Computed values

We ran MACE-MPA-0 (machine-learned potential) on Zr2VW3 in P4/mmm and found that its Hill shear modulus is 42.80 GPa, its Young's modulus E in the Hill approximation is 118.9 GPa, its c$_{11}$ is 266.7 GPa, its c$_{12}$ is 127.0 GPa, its c$_{13}$ is 137.9 GPa and its c$_{33}$ is 275.8 GPa.

We ran HSE06 on Ag$_7$In in Pmmm, orthorhombic and found that its theoretical VBM–CBM gap is 0.00 eV.

We ran PBEsol+DMFT on Fe$_6$B$_3$N$_2$ in R$\bar{3}$m, rhombohedral (at 6 GPa) and found that its largest persistent d-electron local moment in the paramagnet is 0.944 Bohr magnetons, its largest instantaneous d-shell moment m$_{inst}$ is 2.035 Bohr magnetons and its quasiparticle mass enhancement is 1.947.

When Rb$_3$KCu$_2$Sb$_2$ in Pm, monoclinic is calculated with HSE06, the electron effective mass m* is 0.25 m_0.

We ran MACE-MPA-0 (machine-learned potential) on MoNi2 in P6/mmm and found that its volume per atom is 12.3 Å^3/atom.

When Mg$_2$Cd$_4$Se$_5$S in P1, triclinic is calculated with r²SCAN, the volume per atom is 27.3 Å^3/atom.

When La3Cu2Zn4 in C2/m is calculated with HSE06, the theoretical VBM–CBM gap is 0.00 eV.

We ran PBEsol on YAgSSe in P2$_1$, monoclinic (at 4 GPa) and found that its volume per atom is 20.9 Å^3/atom.

We ran rev-vdW-DF2 on Bi$_3$S$_3$O$_2$ in I4/mmm, tetragonal and found that its theoretical direct gap E$_g$,dir is 0.316 eV.

We ran HSE06 on PbO in Fm$\bar{3}$m, cubic (on the lattice of BaO) and found that its theoretical VBM–CBM gap is 0.62 eV. Experiment gives unstrained PbO (litharge (α, tetragonal), P4/nmm) a band gap of 1.9 eV.

When C$_{12}$H$_{12}$N$_2$Te$_2$ in P$\bar{1}$, triclinic (at 1 GPa) is calculated with r2SCAN+D3(BJ), the electron effective mass m* is 1.04 m_0.

We ran PET-OMat-S (machine-learned potential) on ScInGaTiO$_6$ in R3, rhombohedral and found that its bulk modulus K is 160 GPa.

When NiCl$_2$ in P2$_1$/c, monoclinic is calculated with rVV10 (remark: doubtful: it relaxed to a cell whose proportions differ from the given one's by over 8%), the theoretical VBM–CBM gap is 0.07 eV. Experimentally, NiCl2 (R-3m) has a band gap of 4.7 eV.

When Au$_2$CdGeS$_4$ in Pmn2$_1$, orthorhombic (+1.6% biaxial strain in the (100) plane, other dimensions held) is calculated with PET-OMat-S (machine-learned potential), the strain energy is 0.949 meV atom⁻¹ and the average in-plane normal stress (+ tensile, − compressive) is 0.376 GPa.

We ran Stillinger-Weber (force field) on HgZnSSe in R3m, rhombohedral (+3% biaxial strain in the (0001) plane) and found that its lowest ω$_{opt}$(Γ) (< 0 if imaginary) is 74.46 cm^-1.

When La6PAs5 in C2/m (+4.5% shear strain between [001] and [010]) is calculated with r²SCAN, the mean nearest-neighbour (NN) spacing is 3.041 Å, the minimum first-shell coordination distance d$_{min}$ of La is 3.019 Å and the maximum first-shell La–neighbour separation r$_{max}$ is 3.151 Å.

When SrTl$_2$P$_2$ in P6$_3$/mmc, hexagonal is calculated with LDA (remark: doubtful: it includes the strain energy of another functional's geometry), the formation enthalpy is -0.38 eV per atom.

We ran PET-OMat-S (machine-learned potential) on FeAuSb$_4$ in P2/m, monoclinic (+3% biaxial strain in the (001) plane) and found that its strain energy is 14.91 meV atom⁻¹ and its average in-plane normal stress (+ tensile, − compressive) is 3.273 GPa.

We ran PET-OMat-S+D3(BJ) (machine-learned potential) on CS14 in R-3m and found that its volume per atom is 25.0 Å^3/atom. When it is measured, the volume is 25.30 Å³/atom (diffraction).

When SiGe$_2$N$_4$ in P2$_1$/m, monoclinic is calculated with LDA (remark: doubtful: it includes the strain energy of another functional's geometry), the formation enthalpy is -0.81 eV per atom.

We ran PET-OMat-S (machine-learned potential) on Co$_4$FeVS$_8$ in R3m, rhombohedral and found that its volume per atom is 14.8 Å^3/atom.

When C4H10N2O2 in Pnma (+1.6% biaxial strain in the (100) plane) is calculated with SevenNet-l3i5+D3(BJ) (machine-learned potential), the volume per atom is 9.8 Å^3/atom. Measurements on unstrained C4H10N2O2 (Pnma) find a volume of 10.03 Å³/atom (293 K, diffraction).

We ran MS-B86bl on Hf4Pt2In5 in P2/m and found that its theoretical VBM–CBM gap is 0.00 eV.

We ran MS-PBEl on Zr6IrSb2 in P-62m (+2.4% biaxial strain in the (0001) plane, other dimensions held) and found that its theoretical VBM–CBM gap is 0.00 eV.